Relaxed structures from a DFT study of Be on Sb's site in Sb2S3 (Pnma)

They can include metastable forms and reference structures, such as a clean host or a free molecule. Learned potentials proposed many of the starting structures, and made any amorphous part.

A periodic cell (BeS36Sb23, charge -1), relaxed in r2SCAN+rVV10:
60
Lattice="0 0 -11.2231 0 -11.4668 0 -11.522 0 0" pbc="T T T"
Sb -7.786 -10.252 -11.157
Sb -3.682 -10.252 -11.14
Sb -9.614 -6.956 -10.515
Sb -1.863 -6.963 -10.528
Sb -5.736 -6.892 -10.423
S -5.798 -1.453 -10.153
S -9.631 -1.425 -10.154
S -1.969 -1.441 -10.152
S -5.751 -9.167 -9.454
S -1.892 -9.168 -9.459
S -9.588 -9.156 -9.434
Sb -7.726 -2.562 -8.924
Sb -3.866 -2.57 -8.915
Sb -0.03 -2.541 -8.903
S -11.514 -6.244 -8.73
S -7.655 -6.221 -8.714
S -3.835 -6.241 -8.712
S -7.699 -0.559 -7.364
S -3.868 -0.561 -7.367
S -0.023 -0.536 -7.365
Sb -7.664 -8.26 -7.252
Sb -11.495 -8.254 -7.217
Sb -3.825 -8.264 -7.221
S -9.622 -3.463 -6.599
S -5.772 -3.471 -6.583
S -1.925 -3.465 -6.6
S -9.576 -7.179 -5.929
S -5.733 -7.199 -5.901
S -1.897 -7.184 -5.92
Sb -9.62 -1.192 -5.623
Sb -5.786 -1.2 -5.605
Sb -1.954 -1.193 -5.627
Sb -7.682 -4.581 -4.845
Sb -3.864 -4.579 -4.849
Sb -0.009 -4.572 -4.837
S -0.013 -10.007 -4.572
S -7.708 -10.102 -4.519
S -3.834 -10.106 -4.513
S -7.696 -2.303 -3.869
S -3.855 -2.303 -3.866
S -0.016 -2.304 -3.851
Sb -9.591 -8.929 -3.303
Sb -1.947 -8.929 -3.309
Sb -5.774 -9.044 -3.222
S -9.598 -5.193 -3.082
S -5.766 -5.211 -3.089
S -1.928 -5.195 -3.083
S -5.762 -10.989 -1.684
S -9.79 -10.874 -1.649
S -1.72 -10.877 -1.642
Sb -9.592 -3.166 -1.571
Sb -5.754 -3.179 -1.571
Sb -1.917 -3.17 -1.576
S -11.507 -7.948 -1.055
Be -11.512 -9.962 -1.017
S -7.687 -8.033 -1.002
S -3.823 -8.037 -0.997
S -7.667 -4.289 -0.311
S -3.836 -4.291 -0.311
S -11.51 -4.248 -0.306

A periodic cell (BeS36Sb23, charge +1), relaxed in r2SCAN+rVV10 with forces of up to 0.13 eV/Å left:
60
Lattice="0 0 -11.2231 0 -11.4668 0 -11.522 0 0" pbc="T T T"
Sb -3.615 -10.097 -10.953
Sb -5.851 -6.923 -10.537
Sb -9.686 -7.034 -10.359
Sb -2.043 -6.76 -10.288
S -9.629 -1.461 -10.216
S -5.815 -1.453 -10.226
S -1.96 -1.394 -10.221
S -9.874 -9.421 -9.735
S -5.697 -9.153 -9.39
S -1.998 -9.034 -9.25
Sb -7.719 -2.578 -8.974
Sb -3.855 -2.525 -8.978
Sb -0.04 -2.519 -8.951
S -7.873 -6.402 -8.753
S -11.488 -6.285 -8.594
S -3.886 -6.159 -8.587
Sb -3.949 -8.338 -7.36
S -7.71 -0.579 -7.403
S -3.883 -0.535 -7.41
S -0.027 -0.535 -7.399
Sb -11.454 -8.368 -7.174
Sb -7.727 -8.398 -7.061
S -1.947 -3.474 -6.663
S -9.632 -3.47 -6.642
S -5.781 -3.479 -6.623
S -5.891 -7.186 -5.987
S -1.857 -7.266 -5.922
S -9.602 -7.236 -5.834
Sb -9.625 -1.216 -5.664
Sb -5.8 -1.211 -5.655
Sb -1.955 -1.22 -5.673
Sb -11.519 -4.556 -4.869
Sb -7.68 -4.574 -4.87
Sb -3.864 -4.565 -4.909
S -7.685 -10.02 -4.552
S -3.827 -10.124 -4.547
S -0.033 -10.076 -4.523
S -7.707 -2.31 -3.874
S -3.868 -2.318 -3.91
S -0.026 -2.3 -3.886
Sb -1.964 -8.68 -3.74
Sb -9.612 -8.91 -3.328
Sb -5.725 -8.993 -3.234
S -9.627 -5.228 -3.12
S -5.767 -5.242 -3.137
S -1.944 -5.216 -3.134
S -5.686 -10.982 -1.755
S -9.557 -10.896 -1.698
Sb -9.622 -3.223 -1.589
Sb -5.782 -3.232 -1.609
Sb -1.922 -3.229 -1.584
S -1.226 -10.157 -1.114
S -0.326 -8.271 -1.146
S -7.6 -8.048 -0.958
S -3.835 -7.913 -0.863
Be -10.766 -9.892 -0.343
S -7.687 -4.342 -0.339
S -3.837 -4.324 -0.313
S -0.014 -4.34 -0.325
Sb -7.582 -10.405 -0.117

A periodic cell (BeS36Sb23, atomic moments summing to 0.5 μB), relaxed in r2SCAN+rVV10:
60
Lattice="0 0 -11.2231 0 -11.4668 0 -11.522 0 0" pbc="T T T"
Sb -3.48 -10.159 -10.938
Sb -5.87 -6.992 -10.592
Sb -9.78 -7.071 -10.331
Sb -1.992 -6.782 -10.247
S -9.618 -1.472 -10.194
S -5.808 -1.483 -10.209
S -1.951 -1.426 -10.184
S -9.891 -9.468 -9.759
S -5.708 -9.145 -9.327
S -1.96 -9.07 -9.238
Sb -7.705 -2.591 -8.933
Sb -3.866 -2.554 -8.945
Sb -0.012 -2.555 -8.94
S -7.925 -6.399 -8.797
S -11.504 -6.347 -8.563
S -3.827 -6.137 -8.602
Sb -3.991 -8.316 -7.406
S -7.701 -0.559 -7.423
S -3.879 -0.537 -7.427
S -0.02 -0.541 -7.396
Sb -7.761 -8.363 -7.097
Sb -11.39 -8.491 -6.933
S -5.776 -3.468 -6.628
S -1.939 -3.451 -6.631
S -9.61 -3.445 -6.625
S -5.906 -7.162 -6.037
S -1.841 -7.224 -5.926
S -9.583 -7.161 -5.802
Sb -5.818 -1.198 -5.663
Sb -1.97 -1.19 -5.653
Sb -9.653 -1.143 -5.667
Sb -11.487 -4.51 -4.874
Sb -7.672 -4.549 -4.852
Sb -3.827 -4.586 -4.837
S -3.917 -10.103 -4.616
S -11.438 -10.043 -4.631
S -7.72 -10.032 -4.63
S -7.668 -2.29 -3.857
S -3.86 -2.306 -3.894
S -0.015 -2.245 -3.892
Sb -2.337 -8.384 -3.768
Sb -9.653 -8.935 -3.371
Sb -5.783 -9.035 -3.326
S -9.615 -5.175 -3.103
S -5.747 -5.238 -3.104
S -1.907 -5.164 -3.102
S -5.718 -11.017 -1.818
S -9.543 -10.934 -1.73
Sb -9.586 -3.172 -1.566
Sb -5.758 -3.205 -1.601
Sb -1.908 -3.163 -1.547
S -0.36 -8.412 -1.252
S -1.201 -10.316 -1.124
S -7.593 -8.072 -0.949
S -3.833 -7.99 -0.834
Be -10.773 -9.957 -0.335
S -11.517 -4.278 -0.317
S -7.669 -4.319 -0.338
S -3.796 -4.301 -0.31
Sb -7.568 -10.447 -0.177

A periodic cell (BeS36Sb23, charge -1), relaxed in r2SCAN+rVV10:
60
Lattice="0 0 -11.2231 0 -11.4668 0 -11.522 0 0" pbc="T T T"
Sb -7.715 -10.285 -11.195
Sb -3.817 -10.279 -11.184
Sb -0.004 -10.275 -11.204
Sb -5.758 -6.943 -10.486
Sb -9.615 -6.914 -10.433
Sb -1.898 -6.912 -10.426
S -9.623 -1.465 -10.175
S -5.785 -1.463 -10.184
S -1.951 -1.466 -10.172
S -9.613 -9.186 -9.479
S -1.913 -9.188 -9.475
S -5.761 -9.156 -9.423
Sb -7.699 -2.568 -8.927
Sb -3.865 -2.571 -8.925
Sb -0.022 -2.576 -8.908
S -11.519 -6.229 -8.741
S -7.724 -6.225 -8.708
S -3.8 -6.223 -8.709
S -7.688 -0.552 -7.399
S -3.862 -0.553 -7.4
S -0.011 -0.542 -7.407
Sb -7.764 -8.238 -7.197
Sb -3.734 -8.238 -7.194
Be -11.511 -7.19 -6.957
S -9.608 -3.466 -6.636
S -5.765 -3.471 -6.629
S -1.92 -3.469 -6.639
S -9.746 -7.282 -5.93
S -1.752 -7.276 -5.932
S -5.748 -7.191 -5.95
Sb -9.62 -1.192 -5.66
Sb -1.932 -1.193 -5.667
Sb -5.777 -1.204 -5.639
Sb -7.682 -4.602 -4.89
Sb -3.836 -4.601 -4.886
Sb -11.521 -4.576 -4.846
S -7.721 -10.041 -4.587
S -3.84 -10.035 -4.592
S -0.011 -10.166 -4.521
S -7.69 -2.326 -3.904
S -3.847 -2.326 -3.905
S -0.006 -2.298 -3.884
Sb -9.663 -8.988 -3.336
Sb -5.783 -8.981 -3.276
Sb -1.894 -8.994 -3.337
S -9.597 -5.218 -3.117
S -5.756 -5.223 -3.126
S -1.917 -5.219 -3.115
S -5.767 -10.972 -1.763
S -9.578 -10.96 -1.731
S -1.954 -10.957 -1.727
Sb -9.582 -3.186 -1.61
Sb -5.748 -3.199 -1.609
Sb -1.912 -3.186 -1.608
S -7.657 -8.033 -0.993
S -3.867 -8.03 -0.99
S -0.004 -8.041 -1.008
S -11.505 -4.277 -0.357
S -7.662 -4.302 -0.342
S -3.826 -4.303 -0.341

A periodic cell (BeS36Sb23, charge +1), relaxed in r2SCAN+rVV10 with forces of up to 0.14 eV/Å left:
60
Lattice="0 0 -11.2231 0 -11.4668 0 -11.522 0 0" pbc="T T T"
Sb -0.02 -10.22 -11.09
Sb -5.651 -6.873 -10.404
Sb -1.834 -6.74 -10.353
Sb -9.619 -6.705 -10.235
S -9.66 -1.457 -10.174
S -5.802 -1.439 -10.207
S -1.981 -1.442 -10.212
S -5.729 -9.11 -9.3
S -9.597 -9.067 -9.231
S -1.681 -8.973 -9.222
Sb -0.054 -2.576 -8.923
Sb -7.733 -2.526 -8.913
Sb -3.881 -2.525 -8.943
S -3.772 -6.209 -8.619
S -11.493 -6.11 -8.602
S -7.714 -6.203 -8.467
Be -0.496 -7.895 -7.637
S -0.095 -0.559 -7.421
S -7.702 -0.49 -7.405
S -3.883 -0.522 -7.396
S -10.292 -8.996 -7.281
Sb -7.359 -8.378 -7.347
Sb -3.667 -8.305 -7.124
S -9.633 -3.38 -6.697
S -1.963 -3.458 -6.625
S -5.797 -3.425 -6.624
S -1.69 -7.348 -6.002
S -5.611 -7.226 -5.876
Sb -1.981 -1.181 -5.658
Sb -9.683 -1.127 -5.704
Sb -5.81 -1.163 -5.633
Sb -0.052 -4.566 -4.903
Sb -7.711 -4.55 -4.899
Sb -3.885 -4.549 -4.909
S -3.793 -10.016 -4.499
S -7.662 -9.924 -4.464
S -11.429 -10.001 -4.443
S -7.731 -2.295 -3.913
S -3.882 -2.299 -3.89
S -0.025 -2.305 -3.908
Sb -5.729 -8.795 -3.362
Sb -1.829 -8.816 -3.424
S -1.931 -5.199 -3.162
Sb -9.568 -8.907 -3.065
S -9.618 -5.251 -3.147
S -5.814 -5.201 -3.15
S -5.66 -10.908 -1.739
S -1.892 -10.827 -1.711
S -9.543 -10.946 -1.645
Sb -9.598 -3.249 -1.616
Sb -5.788 -3.207 -1.588
Sb -1.934 -3.187 -1.625
S -7.654 -8.053 -0.851
S -11.438 -7.971 -0.859
S -3.829 -7.937 -0.808
S -0.017 -4.298 -0.363
S -7.68 -4.329 -0.313
S -3.853 -4.312 -0.348
Sb -3.761 -10.292 -0.076
Sb -7.519 -10.363 -0.038

A periodic cell (BeS36Sb23, atomic moments summing to 0.7 μB), relaxed in r2SCAN+rVV10 with forces of up to 0.12 eV/Å left:
60
Lattice="0 0 -11.2231 0 -11.4668 0 -11.522 0 0" pbc="T T T"
Sb -11.504 -10.233 -11.195
Sb -3.836 -10.233 -11.12
Sb -5.813 -6.937 -10.38
Sb -1.907 -6.844 -10.366
Sb -9.664 -6.827 -10.205
S -9.634 -1.46 -10.221
S -1.962 -1.455 -10.213
S -5.819 -1.44 -10.216
S -1.966 -9.191 -9.51
S -5.724 -9.22 -9.44
Sb -7.722 -2.561 -8.971
Sb -3.876 -2.544 -8.958
S -9.984 -8.93 -8.941
Sb -0.038 -2.549 -8.935
S -3.749 -6.31 -8.562
S -7.605 -6.223 -8.599
S -0.102 -6.058 -8.628
Be -11.081 -7.687 -7.428
S -7.715 -0.563 -7.403
S -3.873 -0.538 -7.412
S -0.018 -0.521 -7.419
Sb -3.633 -8.443 -7.233
Sb -7.667 -8.32 -7.098
S -9.63 -3.468 -6.651
S -5.772 -3.464 -6.651
S -1.936 -3.437 -6.699
S -1.313 -7.846 -6.187
S -9.607 -7.241 -5.978
S -5.624 -7.286 -5.868
Sb -9.63 -1.197 -5.673
Sb -1.934 -1.194 -5.694
Sb -5.802 -1.211 -5.643
Sb -7.72 -4.6 -4.937
Sb -3.904 -4.596 -4.923
Sb -0.021 -4.623 -4.914
S -7.737 -10.007 -4.604
S -0.077 -9.922 -4.547
S -3.836 -10.01 -4.419
S -0.033 -2.358 -3.918
S -7.705 -2.33 -3.929
S -3.863 -2.334 -3.927
Sb -9.634 -8.842 -3.371
Sb -5.805 -8.842 -3.373
S -1.941 -5.28 -3.165
S -9.618 -5.224 -3.171
S -5.769 -5.221 -3.162
Sb -1.963 -8.885 -3.072
S -9.62 -10.891 -1.824
S -5.861 -10.92 -1.779
S -1.835 -10.939 -1.681
Sb -1.927 -3.263 -1.653
Sb -9.605 -3.211 -1.631
Sb -5.756 -3.224 -1.61
S -3.875 -8.037 -1.024
S -11.474 -7.971 -0.926
S -7.748 -7.957 -0.811
S -11.516 -4.308 -0.376
S -7.679 -4.332 -0.362
S -3.841 -4.336 -0.341
Sb -7.655 -10.32 -0.15

A periodic cell (BeS36Sb23, charge +1), relaxed in r2SCAN+rVV10 with forces of up to 0.13 eV/Å left:
60
Lattice="0 0 -11.2231 0 -11.4668 0 -11.522 0 0" pbc="T T T"
Sb -11.49 -10.205 -11.196
Sb -3.771 -10.241 -11.142
Sb -5.907 -6.844 -10.298
Sb -1.89 -6.832 -10.268
Sb -9.727 -6.821 -10.193
S -9.634 -1.45 -10.228
S -5.816 -1.405 -10.222
S -1.966 -1.407 -10.23
S -1.989 -9.211 -9.509
S -5.652 -9.149 -9.299
S -9.904 -8.975 -8.982
Sb -7.714 -2.536 -8.968
Sb -3.879 -2.492 -8.972
Sb -0.039 -2.514 -8.929
S -7.632 -6.218 -8.55
S -3.738 -6.241 -8.473
S -0.138 -6.185 -8.485
Sb -3.962 -8.44 -7.392
Be -10.941 -7.85 -7.42
S -7.711 -0.536 -7.405
S -3.868 -0.481 -7.408
S -0.017 -0.484 -7.439
Sb -7.664 -8.385 -7.089
S -9.633 -3.436 -6.659
S -1.929 -3.381 -6.679
S -5.76 -3.416 -6.647
S -0.933 -8.427 -6.101
S -9.514 -7.21 -5.955
S -5.702 -7.306 -5.899
Sb -9.617 -1.163 -5.689
Sb -1.932 -1.131 -5.701
Sb -5.794 -1.176 -5.624
Sb -0.013 -4.551 -4.914
Sb -7.689 -4.538 -4.913
Sb -3.875 -4.546 -4.918
S -0.165 -9.75 -4.713
S -7.776 -10.001 -4.617
S -3.877 -9.947 -4.343
S -7.703 -2.272 -3.927
S -3.855 -2.29 -3.921
S -0.025 -2.315 -3.887
Sb -9.601 -8.639 -3.568
Sb -5.856 -8.849 -3.317
S -9.607 -5.189 -3.168
S -5.754 -5.197 -3.164
S -1.944 -5.243 -3.156
Sb -2.132 -8.732 -2.952
S -9.686 -10.79 -1.895
S -5.931 -10.918 -1.799
S -1.818 -10.864 -1.701
Sb -9.605 -3.203 -1.593
Sb -5.75 -3.21 -1.584
Sb -1.925 -3.247 -1.617
S -3.88 -8.039 -1.067
S -11.485 -7.908 -0.854
S -7.733 -7.919 -0.712
S -11.514 -4.312 -0.346
S -7.656 -4.333 -0.331
S -3.844 -4.319 -0.313
Sb -7.781 -10.346 -0.25

A periodic cell (BeS72Sb47, charge -1), relaxed in r2SCAN+rVV10:
120
Lattice="0 11.4668 -11.2231 0 -11.4668 -11.2231 -11.522 0 -11.2231" pbc="T T T"
S -11.519 -0.524 -29.838
Be -11.52 4.266 -29.418
Sb -9.602 -1.191 -28.098
S -7.744 1.432 -27.035
S -11.52 -2.325 -26.341
S -7.677 -2.318 -26.326
Sb -9.66 2.508 -25.811
S -9.6 -5.221 -25.561
S -9.603 6.251 -25.534
S -9.601 0.544 -24.17
S -5.821 0.5 -24.214
Sb -9.606 -3.189 -24.053
Sb -5.773 -3.203 -24.037
S -7.683 3.46 -23.39
S -7.695 -4.289 -22.774
S -11.521 7.182 -22.76
S -7.669 7.171 -22.765
Sb -11.52 -10.311 -22.504
Sb -7.673 1.158 -22.474
Sb -3.795 1.186 -22.409
Sb -9.611 -6.906 -21.675
Sb -5.766 4.537 -21.701
Sb -9.6 4.566 -21.639
S -5.773 -1.453 -21.391
S -1.926 -1.458 -21.39
S -9.602 -1.448 -21.39
S -9.59 10.008 -21.39
S -9.62 -9.202 -20.756
S -1.901 2.265 -20.757
S -5.719 2.302 -20.671
S -9.601 2.313 -20.64
Sb -11.518 -2.551 -20.131
Sb -3.85 -2.554 -20.131
Sb -7.688 -2.547 -20.126
Sb -11.518 8.916 -20.115
Sb -7.664 8.911 -20.135
S -11.52 -6.252 -19.978
S -7.765 -6.247 -19.935
S -3.876 -6.247 -19.909
S -11.519 5.239 -19.88
S -7.642 5.22 -19.91
S -3.755 5.221 -19.936
S -11.52 -0.522 -18.607
S -7.678 -0.523 -18.603
S -3.84 -0.532 -18.614
S -7.676 10.932 -18.615
Sb -7.836 -8.265 -18.42
Sb -11.52 3.192 -18.402
Sb -7.608 3.2 -18.397
Sb -3.683 3.204 -18.422
S -1.921 -3.461 -17.861
S -9.598 8.005 -17.86
S -9.607 -3.432 -17.836
S -5.769 -3.448 -17.842
S -5.751 8.015 -17.842
S -5.857 -7.193 -17.155
S -5.666 4.273 -17.155
S -9.763 -7.269 -17.143
S -1.954 -7.205 -17.128
S -1.757 4.199 -17.144
S -9.566 4.262 -17.127
Sb -9.596 -1.164 -16.857
Sb -1.913 -1.19 -16.875
Sb -5.759 -1.184 -16.846
Sb -5.757 10.279 -16.846
Sb -7.695 -4.575 -16.094
Sb -3.847 -4.588 -16.088
Sb -0.001 -4.592 -16.097
Sb -7.673 6.879 -16.089
Sb -3.829 6.89 -16.094
S -3.892 -10.032 -15.769
S -11.521 1.446 -15.767
S -7.63 1.436 -15.771
S -3.779 1.433 -15.812
S 0.001 1.298 -15.739
S -11.52 -2.27 -15.062
S -7.677 -2.306 -15.1
S -3.841 -2.318 -15.105
S -3.84 9.16 -15.099
Sb -1.861 2.506 -14.587
Sb -5.806 -8.957 -14.499
Sb -1.937 -8.935 -14.502
Sb -9.585 2.532 -14.502
Sb -5.718 2.51 -14.5
S -5.764 -5.224 -14.333
S -1.922 -5.221 -14.337
S -5.756 6.242 -14.332
S -1.919 6.252 -14.311
S -1.949 -10.971 -13.003
S -9.572 0.495 -13.005
S -5.702 0.502 -12.989
S -1.923 0.544 -12.946
Sb -9.597 -3.19 -12.794
Sb -5.752 -3.202 -12.814
Sb -1.919 -3.188 -12.827
Sb -1.926 8.277 -12.791
S 0 -8.072 -12.305
S -3.871 -8.052 -12.248
S -7.65 3.416 -12.249
S -3.837 3.46 -12.167
S 0.001 3.472 -12.149
S -3.826 -4.291 -11.552
S 0.001 -4.272 -11.564
S -3.851 7.173 -11.54
Sb -7.731 1.187 -11.187
Sb -3.852 1.159 -11.249
Sb -0.001 1.202 -11.181
Sb -5.75 4.54 -10.476
Sb -1.904 -6.903 -10.45
Sb -1.913 4.565 -10.415
S -5.745 -1.453 -10.17
S -1.916 -1.449 -10.167
S -5.801 2.303 -9.447
S -1.92 2.313 -9.414
Sb -3.828 -2.549 -8.906
S -3.841 -0.526 -7.38
Sb -3.912 3.2 -7.173
S -1.914 -3.433 -6.612
Sb -1.92 -1.164 -5.633
Sb -0.001 -4.544 -4.799

A periodic cell (BeS72Sb47, charge +1), relaxed in r2SCAN+rVV10:
120
Lattice="0 11.4668 -11.2231 0 -11.4668 -11.2231 -11.522 0 -11.2231" pbc="T T T"
S -11.491 -0.498 -29.838
Sb -9.577 -1.138 -28.105
S -11.441 1.611 -27.185
S -7.558 1.506 -27.074
S -7.662 -2.289 -26.311
S -11.507 -2.227 -26.274
Sb -9.455 2.81 -26.081
S -9.565 6.243 -25.554
S -9.601 -5.198 -25.53
S -9.566 0.643 -24.391
S -5.771 0.491 -24.264
Sb -9.576 -3.177 -24.004
Sb -5.739 -3.213 -24.015
S -7.561 3.498 -23.33
S -11.478 -7.944 -23.193
S -11.506 7.151 -22.76
S -11.491 -4.273 -22.726
S -7.656 -4.304 -22.748
Sb -7.746 1.088 -22.7
S -7.644 7.161 -22.741
Sb -11.486 1.192 -22.546
Sb -3.724 1.223 -22.376
Sb -11.513 -10.224 -22.252
Sb -9.629 4.559 -21.671
Sb -5.816 4.583 -21.657
Sb -9.666 -6.857 -21.468
S -9.569 -1.422 -21.405
S -5.753 -1.414 -21.385
S -1.901 -1.433 -21.383
S -9.59 9.985 -21.377
S -9.656 2.285 -20.745
S -1.999 2.279 -20.62
S -5.713 2.361 -20.457
S -9.785 -8.998 -20.212
Sb -11.494 -2.523 -20.13
Sb -7.656 -2.514 -20.136
Sb -3.828 -2.488 -20.106
Sb -11.513 8.924 -20.08
Sb -7.674 8.922 -20.107
S -3.766 -6.248 -19.922
S -7.777 5.215 -19.911
S -7.511 -6.23 -19.828
S -3.795 5.276 -19.703
Be -10.826 -7.909 -18.64
S -11.491 -0.509 -18.595
S -7.681 -0.514 -18.579
S -3.837 -0.455 -18.581
Sb -4.108 3.102 -18.591
S -7.641 10.95 -18.597
Sb -7.859 3.17 -18.405
Sb -7.449 -8.336 -18.311
S -9.583 -3.472 -17.823
S -5.728 -3.394 -17.811
S -1.906 -3.356 -17.818
S -9.584 8.048 -17.838
S -5.74 8.018 -17.823
S -0.775 2.855 -17.365
S -9.358 -7.225 -17.21
S -5.938 4.19 -17.157
S -5.585 -7.133 -17.058
S -1.871 -7.129 -17.066
S -9.714 4.324 -17.119
Sb -9.565 -1.197 -16.844
Sb -5.744 -1.142 -16.799
Sb -1.901 -1.098 -16.847
Sb -5.734 10.274 -16.82
Sb -11.482 -4.6 -16.102
Sb -7.636 -4.541 -16.069
Sb -7.688 6.916 -16.072
Sb -3.85 6.866 -16.087
Sb -3.823 -4.496 -16.046
Sb -0.003 -4.499 -16.019
S -7.832 1.413 -15.765
S -3.725 -10.027 -15.662
S -3.997 1.527 -15.646
S -11.501 -2.365 -15.084
S -7.659 -2.281 -15.069
S -3.816 -2.223 -15.067
S -3.816 9.119 -15.104
Sb -5.927 2.579 -14.536
Sb -5.639 -8.898 -14.434
Sb -1.876 -8.874 -14.436
Sb -9.665 2.52 -14.442
S -5.71 -5.182 -14.298
S -1.903 -5.181 -14.287
S -5.742 6.234 -14.335
S -1.92 6.193 -14.337
Sb -2.118 2.625 -14.231
S -1.864 0.482 -13.064
S -9.642 0.548 -12.872
S -5.929 0.545 -12.941
S -1.827 -10.876 -12.836
Sb -9.588 -3.214 -12.788
Sb -1.895 -3.179 -12.751
Sb -1.9 8.22 -12.811
Sb -5.729 -3.178 -12.749
S -3.808 3.363 -12.389
S -0.007 3.459 -12.298
S -3.872 -7.994 -12.149
S -7.81 3.494 -11.986
S -3.818 -4.287 -11.489
S -3.826 7.168 -11.521
Sb -7.659 1.15 -11.216
Sb -3.836 1.161 -11.194
Sb -1.889 4.578 -10.483
Sb -5.839 4.611 -10.382
Sb -1.855 -6.827 -10.178
S -5.745 -1.431 -10.152
S -1.901 -1.42 -10.158
S -1.923 2.255 -9.593
S -5.612 2.28 -9.541
Sb -3.818 -2.524 -8.896
S -0.057 5.194 -8.721
S -0.059 -6.227 -8.441
S -3.809 -0.512 -7.36
Sb -0.035 3.193 -7.147
Sb -3.747 3.253 -7.135
S -1.884 -3.446 -6.639
Sb -1.879 -1.19 -5.645
S -0.024 1.416 -4.474

A periodic cell (BeS72Sb47, atomic moments summing to 0.7 μB), relaxed in r2SCAN+rVV10:
120
Lattice="0 11.4668 -11.2231 0 -11.4668 -11.2231 -11.522 0 -11.2231" pbc="T T T"
S -11.492 -0.51 -29.785
Sb -9.556 -1.158 -28.047
Sb -11.51 -4.559 -27.241
S -7.676 1.473 -27.015
S -11.497 -2.29 -26.257
S -7.641 -2.308 -26.284
Sb -9.593 2.627 -25.846
S -9.575 -5.208 -25.506
S -9.571 6.235 -25.537
S -5.779 0.505 -24.213
S -9.578 0.597 -24.242
Sb -9.562 -3.172 -24.004
Sb -5.72 -3.207 -23.986
S -11.498 3.453 -23.41
S -7.612 3.481 -23.378
S -11.464 -7.982 -23.318
S -7.642 -4.296 -22.735
S -11.49 -4.245 -22.742
S -11.483 7.139 -22.731
S -7.649 7.15 -22.724
Sb -7.661 1.155 -22.508
Sb -11.474 -10.277 -22.446
Sb -11.451 1.191 -22.417
Sb -3.82 1.203 -22.393
Sb -5.765 4.5 -21.657
Sb -9.586 4.56 -21.587
Sb -9.659 -6.838 -21.456
S -9.553 -1.429 -21.379
S -5.721 -1.437 -21.367
S -1.878 -1.447 -21.367
S -9.582 9.995 -21.35
S -5.709 2.245 -20.664
S -9.585 2.28 -20.666
S -1.968 2.299 -20.696
S -9.955 -8.914 -20.134
Sb -11.491 -2.53 -20.107
Sb -7.645 -2.533 -20.116
Sb -3.797 -2.528 -20.101
Sb -11.497 8.927 -20.063
Sb -7.664 8.912 -20.096
S -3.801 -6.246 -19.866
S -11.507 5.2 -19.871
S -7.625 5.176 -19.872
S -7.603 -6.219 -19.821
S -3.738 5.157 -19.75
Be -11.061 -7.685 -18.648
S -11.48 -0.505 -18.583
S -7.65 -0.531 -18.568
S -3.8 -0.51 -18.567
S -7.651 10.933 -18.566
Sb -3.53 2.978 -18.535
Sb -7.694 -8.307 -18.319
Sb -11.484 3.183 -18.336
Sb -7.611 3.162 -18.311
S -9.57 -3.465 -17.823
S -5.722 -3.44 -17.805
S -1.892 -3.423 -17.793
S -9.581 8.032 -17.792
S -5.725 8.011 -17.796
S -1.296 3.571 -17.418
S -9.594 -7.222 -17.171
S -5.689 -7.175 -17.059
S -1.867 -7.177 -17.063
S -5.716 4.18 -17.067
S -9.569 4.28 -17.087
Sb -9.57 -1.197 -16.836
Sb -5.735 -1.186 -16.797
Sb -1.883 -1.161 -16.819
Sb -5.727 10.28 -16.808
Sb -11.476 -4.608 -16.068
Sb -7.646 -4.581 -16.072
Sb -7.664 6.885 -16.051
Sb -3.828 6.863 -16.074
Sb -3.824 -4.563 -16.027
S -3.766 -10.035 -15.672
S -11.475 1.443 -15.732
S -7.691 1.414 -15.743
S -0.044 1.518 -15.748
S -3.85 1.47 -15.646
S -11.492 -2.344 -15.081
S -7.648 -2.311 -15.076
S -3.797 9.125 -15.088
S -3.82 -2.288 -15.049
Sb -5.783 2.641 -14.609
Sb -5.709 -8.909 -14.454
Sb -9.59 2.551 -14.49
Sb -1.875 -8.9 -14.447
S -5.73 -5.217 -14.285
S -1.9 -5.211 -14.269
Sb -1.952 2.559 -14.271
S -5.714 6.246 -14.309
S -1.884 6.196 -14.314
S -9.572 0.523 -12.952
S -1.8 -10.929 -12.912
S -1.883 0.5 -12.922
S -5.819 0.582 -12.91
Sb -9.574 -3.226 -12.768
Sb -5.729 -3.201 -12.753
Sb -1.901 -3.176 -12.772
Sb -1.876 8.215 -12.783
S -3.841 -8.049 -12.255
S -3.808 3.426 -12.195
S -7.769 3.472 -11.995
S -3.811 -4.292 -11.486
S -3.8 7.156 -11.502
Sb -7.603 1.139 -11.239
Sb -3.811 1.204 -11.111
Sb -5.818 4.577 -10.368
Sb -1.932 4.559 -10.412
Sb -1.881 -6.814 -10.308
S -5.749 -1.449 -10.129
S -1.905 -1.438 -10.133
S -5.698 2.287 -9.431
S -1.894 2.278 -9.448
Sb -3.811 -2.544 -8.868
S -0.08 -6.04 -8.61
S -3.816 -0.521 -7.348
Sb -3.812 3.219 -7.11
S -1.878 -3.438 -6.632
Sb -1.875 -1.189 -5.624
